trigonal Pb2S3Sn (P-3m1) | r2SCAN meta-GGA | cell volume per atom: 26.0 A^3/atom
Ti4NbN5 (I4/m), +3% biaxial strain in the (001) plane, other dimensions held | r2SCAN meta-GGA | density of electronic states g(E) within roughly 0.2 eV on either side of the Fermi level: 0.397 states/eV per atom | ΔE vs. the undeformed cell: 35.83 meV per atom | mean in-plane stress σ∥ (positive = tensile): 18.38 GPa
cubic BaPb3 (Pm-3m), cell parameters taken from CaPb3 | SevenNet-0 (machine-learned potential) | softest optical mode frequency at q = 0 (negative if unstable): 24.30 1/cm
triclinic GeSi4Sn (P-1), -0.5% uniaxial strain parallel to [010] | GFN1-xTB (tight binding) | cell volume per atom: 23.7 A^3/atom
trigonal C3GePb4 (P3m1) | DFT-LDA (remark: doubtful: it includes the strain energy of another functional's geometry) | ΔEf: 1.30 eV atom⁻¹
α-molybdenum ditelluride, +1% uniaxial strain parallel to [11-20] | rev-vdW-DF2 | calculated band gap: 0.63 eV; vs expt.: unstrained MoTe2 (2H, P63/mmc): band gap 0.88 eV (300 K, infrared measurement at ambient conditions)
tetragonal YOCl (P4/nmm), +3% biaxial strain in the (001) plane | MACE-MPA-0 (machine-learned potential) | cell volume per atom: 17.3 A^3/atom; vs expt.: unstrained YOCl (P4/nmm): volume 16.75 Å³/atom (diffraction)
thortveitite-type indium germanate, +2.4% uniaxial strain parallel to [001] | HSEsol | calculated band gap: 3.64 eV; vs expt.: unstrained In2Ge2O7 (C2/m): band gap 4.43 eV
trigonal Cd3Hg3Se2Te4 (P3m1) | Stillinger-Weber (force field) | Voigt–Reuss–Hill shear modulus: 19.22 GPa | E_Hill: 50.58 GPa | second-order elastic constant C11: 73.50 GPa | second-order elastic constant C12: 32.62 GPa | second-order elastic constant C13: 30.62 GPa | second-order elastic constant C33: 77.32 GPa
trigonal As2Cl2SbTa (P3m1), under 4 GPa | PBE+D3(BJ) | unit cell dimension a: 3.391 Å | c lattice constant: 12.47 Å | volumetric mass density: 7.000 g cm⁻³ | mean nearest-neighbour (NN) spacing: 2.663 Å
trigonal CdI4Pb (P3m1) | PET-OMat-S+D3(BJ) (machine-learned potential) | softest optical mode frequency at q = 0 (negative if unstable): 15.66 1/cm
orthorhombic Au2PPbSb (Amm2), +3.6% uniaxial strain parallel to [010] | GGA-PBE | density of electronic states g(E) within roughly 0.2 eV on either side of the Fermi level: 0.353 states/eV per atom